crystal & space group & case & method & remark & result & observed \\
\hline
B2 CoAl & Pm-3m & - & HSE06 & - & calculated band gap 0.00 eV & band gap = 0 eV (metallic, no gap) \\
As3PdZr2 & P-4m2, #115 & - & r2SCAN+SOC & - & volume 18.9 Å³ per atom & - \\
HgCd4Se2Te3 & R3m & on the lattice of HgZn4Se2Te3 & GGA-PBEsol & without LO-TO splitting & highest zone-center phonon frequency 223 cm⁻¹ & - \\
Mg2C & Fm-3m & +3% biaxial strain in the (001) plane & GGA-PBEsol & - & volume 14.1 Å³ per atom & - \\
ordered AuIn0.5Al0.5SSe & P1, #1 & - & TM & - & volume 23.4 Å³ per atom & - \\
Co4Ge3Ti & I4/mmm, #139 & - & r²SCAN & doubtful & lowest optical phonon at the zone centre (negative if imaginary) 131.4 cm⁻¹ & - \\
La5Ag & P4/mmm & +1% biaxial strain in the (110) plane & r²SCAN & - & density of states within about 0.2 eV of the Fermi level 1.434 states/eV per atom; energy relative to the unstrained cell 0.891 meV/atom; mean in-plane stress, positive in tension 0.321 GPa & - \\
Ge2Pt & Pnnm, #58 & -2% (001) biaxial strain & HISS & - & volume 17.0 Å³ per atom & unstrained Ge2Pt (Pnnm): volume = 17.39 Å³/atom (diffraction) \\